{"compound": "LaTiIr₂Ga", "space_group": "I4̄m2, tetragonal", "method": "vdW-DF-cx", "density of states N(E) averaged over approximately E_F ± 0.2 eV [states/eV per atom]": 0.820}
{"compound": "CuY2ScN", "space_group": "P4/mmm", "method": "vdW-DF2", "density of states N(E) averaged over approximately E_F ± 0.2 eV [states/eV per atom]": 0.690}
{"compound": "gray As", "space_group": "R-3m", "system": "-3% uniaxial strain along [11-20], other dimensions held", "method": "r²SCAN+rVV10", "density of states N(E) averaged over approximately E_F ± 0.2 eV [states/eV per atom]": 0.102, "energy difference ΔE with respect to the unstrained lattice [meV/atom]": 9.793, "stress along the uniaxial loading direction (positive for tension) [GPa]": -4.769}
{"compound": "RuIn2", "space_group": "Fddd", "system": "at 3 GPa", "method": "HSEsol", "density of states N(E) averaged over approximately E_F ± 0.2 eV [states/eV per atom]": 0.080}
{"compound": "InAuSb₂", "space_group": "P4̄m2, tetragonal", "method": "TPSS", "density of states N(E) averaged over approximately E_F ± 0.2 eV [states/eV per atom]": 0.494}
{"compound": "Nb₃FeRh₂", "space_group": "P4/mmm, tetragonal", "method": "DFT (r2SCAN)", "density of states N(E) averaged over approximately E_F ± 0.2 eV [states/eV per atom]": 0.786, "electron spin polarization in an energy window around E_F [%]": 15.27, "largest atomic spin magnetic moment [μB]": 2.026}
{"compound": "W2Al3", "space_group": "P4/m", "method": "DFT-PBEsol", "density of states N(E) averaged over approximately E_F ± 0.2 eV [states/eV per atom]": 0.617}
{"compound": "Ag₃Al₅", "space_group": "Amm2, orthorhombic", "method": "BEEF-vdW", "density of states N(E) averaged over approximately E_F ± 0.2 eV [states/eV per atom]": 0.338}
{"compound": "Al3B2P3Sb2", "space_group": "R3m", "system": "on the lattice of Al3B2P3As2", "method": "DFT-PBEsol", "density of states N(E) averaged over approximately E_F ± 0.2 eV [states/eV per atom]": 0.174}
{"compound": "rutile IrO₂", "system": "ε_[100] = +1%, uniaxial", "method": "r²SCAN+SOC", "density of states N(E) averaged over approximately E_F ± 0.2 eV [states/eV per atom]": 0.454, "energy difference ΔE with respect to the unstrained lattice [meV/atom]": 0.343, "stress along the uniaxial loading direction (positive for tension) [GPa]": 1.039}
{"compound": "SrIrCuZn", "space_group": "R3m, rhombohedral", "system": "ε_[11̄00] = -0.5%, uniaxial", "method": "r²SCAN+SOC", "density of states N(E) averaged over approximately E_F ± 0.2 eV [states/eV per atom]": 0.422, "average electron speed at the Fermi level [10⁵ m/s]": 4.756, "energy difference ΔE with respect to the unstrained lattice [meV/atom]": 0.240, "stress along the uniaxial loading direction (positive for tension) [GPa]": -0.700}
{"compound": "TaRhCoZn", "space_group": "I4̄m2, tetragonal", "method": "optB86b-vdW", "density of states N(E) averaged over approximately E_F ± 0.2 eV [states/eV per atom]": 0.376, "average electron speed at the Fermi level [10⁵ m/s]": 5.115}
{"compound": "rutile WO₂", "system": "biaxially strained by +1% in the (100) plane", "method": "WC", "density of states N(E) averaged over approximately E_F ± 0.2 eV [states/eV per atom]": 0.265, "energy difference ΔE with respect to the unstrained lattice [meV/atom]": 2.464, "half-trace of the in-plane stress tensor (compression negative) [GPa]": 3.540}
{"compound": "SiSn", "space_group": "Pmna", "method": "hybrid DFT (HSE06)", "density of states N(E) averaged over approximately E_F ± 0.2 eV [states/eV per atom]": 0.061}
{"compound": "MgAgCu", "space_group": "P4/nmm, tetragonal", "method": "SCAN+rVV10", "density of states N(E) averaged over approximately E_F ± 0.2 eV [states/eV per atom]": 0.295}
{"compound": "CuGaSn₂O₆", "space_group": "R3, rhombohedral", "method": "rVV10+U", "density of states N(E) averaged over approximately E_F ± 0.2 eV [states/eV per atom]": 0.463}
{"compound": "Zr2PdSi2", "space_group": "P4/mbm", "method": "hybrid DFT (HSE06)", "density of states N(E) averaged over approximately E_F ± 0.2 eV [states/eV per atom]": 0.295}
{"compound": "BaCu₃O₄", "space_group": "Cmmm, orthorhombic", "method": "PBEsol+D3(BJ)", "density of states N(E) averaged over approximately E_F ± 0.2 eV [states/eV per atom]": 0.333, "electron spin polarization in an energy window around E_F [%]": 1.31, "largest atomic spin magnetic moment [μB]": 0.216}
{"compound": "ordered Zr₀.₅Ti₀.₅Te₂", "space_group": "C2/m, monoclinic", "system": "at 1 GPa", "method": "vdW-DF3-opt1", "density of states N(E) averaged over approximately E_F ± 0.2 eV [states/eV per atom]": 0.392}
{"compound": "Ba2ZnCu", "space_group": "P4/mmm", "system": "on the lattice of Ba2AuCu", "method": "r²SCAN+D3(BJ)", "density of states N(E) averaged over approximately E_F ± 0.2 eV [states/eV per atom]": 1.062}
{"compound": "In₂AlNAs₂", "space_group": "P3m1, trigonal", "method": "BLYP", "density of states N(E) averaged over approximately E_F ± 0.2 eV [states/eV per atom]": 0.104}
{"compound": "RuAl₃", "space_group": "Pmmn, orthorhombic", "method": "DFT (LDA)", "density of states N(E) averaged over approximately E_F ± 0.2 eV [states/eV per atom]": 0.554}
{"compound": "PdAuAgIn", "space_group": "I4̄m2, tetragonal", "method": "DFT (LDA)", "density of states N(E) averaged over approximately E_F ± 0.2 eV [states/eV per atom]": 0.385, "average electron speed at the Fermi level [10⁵ m/s]": 9.428}
{"compound": "rhombohedral LaFeO₃", "system": "biaxially strained by +2.4% in the (0001) plane", "method": "PBEsol+SOC", "density of states N(E) averaged over approximately E_F ± 0.2 eV [states/eV per atom]": 0.543, "largest atomic spin magnetic moment [μB]": 3.333, "largest orbital moment magnitude on any atom [μB]": 0.054, "experiment": "unstrained LaFeO3 (orthorhombic perovskite, Pnma): ordered moment = 3.9 μB (for Fe)"}
{"compound": "Zr₂AuAg", "space_group": "Pmmm, orthorhombic", "system": "in the unit cell of Zr₂AuZn", "method": "hybrid DFT (HSE06)", "density of states N(E) averaged over approximately E_F ± 0.2 eV [states/eV per atom]": 0.689, "average electron speed at the Fermi level [10⁵ m/s]": 6.092}
{"compound": "Ba2InGa3", "space_group": "Cm", "method": "DFT-PBEsol", "density of states N(E) averaged over approximately E_F ± 0.2 eV [states/eV per atom]": 0.176, "Hill-averaged shear modulus G_H [GPa]": 28.73, "VRH Young's modulus [GPa]": 68.83, "direction-averaged Drude plasma frequency [eV]": 2.595, "orientationally averaged ρλ figure of merit [10⁻¹⁶ Ω m²]": 45.16, "Poisson's ratio (Voigt–Reuss–Hill average)": 0.198}
{"compound": "WSi₂C₃", "space_group": "Imm2, orthorhombic", "system": "ε_[001] = -0.75%, uniaxial", "method": "rSCAN", "density of states N(E) averaged over approximately E_F ± 0.2 eV [states/eV per atom]": 0.382}
{"compound": "NiCu2", "space_group": "P-3m1", "system": "+0.75% uniaxial strain along [11-20]", "method": "OFR2", "density of states N(E) averaged over approximately E_F ± 0.2 eV [states/eV per atom]": 0.589, "average electron speed at the Fermi level [10⁵ m/s]": 4.799, "energy difference ΔE with respect to the unstrained lattice [meV/atom]": 0.406, "stress along the uniaxial loading direction (positive for tension) [GPa]": 1.608}
{"compound": "HfTaW₄", "space_group": "Cmmm, orthorhombic", "method": "DFT (LDA)", "density of states N(E) averaged over approximately E_F ± 0.2 eV [states/eV per atom]": 0.594}
{"compound": "TaTi₃Si₄", "space_group": "Pmm2, orthorhombic", "method": "rSCAN", "density of states N(E) averaged over approximately E_F ± 0.2 eV [states/eV per atom]": 0.425}
{"compound": "SrAgSn", "space_group": "Imm2", "method": "DFT-PBEsol", "density of states N(E) averaged over approximately E_F ± 0.2 eV [states/eV per atom]": 0.404, "Hill-averaged shear modulus G_H [GPa]": 29.58, "VRH Young's modulus [GPa]": 74.10, "direction-averaged Drude plasma frequency [eV]": 3.016, "orientationally averaged ρλ figure of merit [10⁻¹⁶ Ω m²]": 28.23, "Poisson's ratio (Voigt–Reuss–Hill average)": 0.253}
{"compound": "cubic perovskite BaMoO₃", "space_group": "Pm3̄m, cubic", "system": "ε_[111] = -1%, uniaxial", "method": "DFT (LDA)", "density of states N(E) averaged over approximately E_F ± 0.2 eV [states/eV per atom]": 0.378}